DFT results

Task: estimate the DFT (PBEsol) result for InAlN2 in P3m1, trigonal.
Answer: average volume per atom 12.9 Å³/atom

Task: estimate the DFT-LDA result for D022 niobium trialuminide in I4/mmm, tetragonal.
Answer: average volume per atom 15.3 Å³/atom

Measurements on CaS (Fm-3m) at ambient pressure find a volume of 23.03 Å³/atom (diffraction).
Task: estimate the DFT-LDA result for B1 calcium sulfide (P = 3 GPa).
Answer: average volume per atom 21.0 Å³/atom

Q: What does DFT (PBEsol) give for Ga2PSb in P-4m2, tetragonal?
A: The average volume per atom is 24.1 Å³/atom.

Task: estimate the PET-OMAD-S (machine-learned potential) result for Li4Zn4P3N in P-43m, cubic.
Answer: average volume per atom 13.9 Å³/atom

In the lab, unstrained TaB2 (P6/mmm) shows a volume of 8.93 Å³/atom (diffraction).
Q: What does r2SCAN meta-GGA give for hexagonal tantalum diboride (under biaxial strain of -1% in the (11-20) plane)?
A: The average volume per atom is 9.0 Å³/atom.

Experiment gives Li2Se (Fm-3m) a volume of 18.05 Å³/atom (diffraction).
Task: estimate the DFT (PBE) result for antifluorite Li2Se in Fm-3m.
Answer: average volume per atom 18.2 Å³/atom

Q: What does DFT (PBEsol) give for PtAlCu2 in I-4m2, tetragonal?
A: The average volume per atom is 12.9 Å³/atom.

Measurements on unstrained ZnGeN2 (Pna21) find a volume of 11.40 Å³/atom (diffraction).
Task: estimate the RPBE result for ZnGeN2 (zinc germanium nitride) in R-3m, rhombohedral (under biaxial strain of +1.2% in the (0001) plane).
Answer: average volume per atom 10.3 Å³/atom

When BN (F-43m) at ambient pressure is measured, the volume is 5.91 Å³/atom (diffraction).
Q: What does non-SCC DFTB (tight binding) give for BN (boron nitride) in F-43m, cubic (P = 4 GPa)?
A: The average volume per atom is 6.3 Å³/atom.

Measurements on Y (P63/mmc) at ambient pressure find a volume of 33.01 Å³/atom (diffraction).
Q: What does DFT (PBE) give for hcp yttrium in P6_3/mmc, hexagonal (P = 4 GPa)?
A: The average volume per atom is 30.1 Å³/atom.

As measured, YB2 (P6/mmm) at ambient pressure has a volume of 12.12 Å³/atom (diffraction).
Task: estimate the r2SCAN meta-GGA result for AlB2-type YB2 in P6/mmm (at 8 GPa).
Answer: average volume per atom 11.6 Å³/atom

Q: What does PET-OMAD-S (machine-learned potential) give for 2H-CuYO2 in P6_3/mmc, hexagonal?
A: The average volume per atom is 15.0 Å³/atom.

Measurements on Cd (P63/mmc) find a volume of 21.59 Å³/atom (diffraction).
Task: estimate the DFT (PBE) result for hcp Cd in P63/mmc (remark: doubtful: the k-mesh, or the interpolation on it, may be too coarse).
Answer: average volume per atom 22.6 Å³/atom

In the lab, unstrained InP (F-43m) shows a volume of 25.41 Å³/atom (diffraction).
Q: What does PET-MAD-S 1.6 (machine-learned potential) give for zinc-blende indium phosphide (uniaxial [111] strain of -1%)?
A: The average volume per atom is 25.6 Å³/atom.

Q: What does PET-OMAD-S (machine-learned potential) give for CSiGe2 in P-4m2, tetragonal?
A: The average volume per atom is 16.3 Å³/atom.

Q: What does DFT (PBE) give for ScAlN2 in P-4m2, tetragonal?
A: The average volume per atom is 12.6 Å³/atom.

As measured, CdTe (F-43m) has a volume of 34.01 Å³/atom (diffraction).
Task: estimate the revPBE+D3(BJ) result for hexagonal cadmium telluride in P6_3mc, hexagonal.
Answer: average volume per atom 34.3 Å³/atom

Task: estimate the DFT (PBE) result for Hf2CN in P4/mmm, tetragonal.
Answer: average volume per atom 12.2 Å³/atom

Measurements on TaN (P-6m2) find a volume of 10.78 Å³/atom (diffraction).
Q: What does PET-OMAD-S (machine-learned potential) give for θ-TaN in P-6m2?
A: The average volume per atom is 10.6 Å³/atom.

Q: What does revPBE give for GaAlN2 in P3m1, trigonal?
A: The average volume per atom is 11.6 Å³/atom.

Task: estimate the DFT (PBEsol) result for VTaCP in P-6m2, hexagonal.
Answer: average volume per atom 15.1 Å³/atom

Measurements on HfB2 (P6/mmm) find a volume of 9.90 Å³/atom (diffraction).
Task: estimate the r2SCAN meta-GGA result for AlB2-type HfB2 in P6/mmm.
Answer: average volume per atom 9.9 Å³/atom

Q: What does PW91 give for NiAgAl in I4mm, tetragonal?
A: The average volume per atom is 14.2 Å³/atom.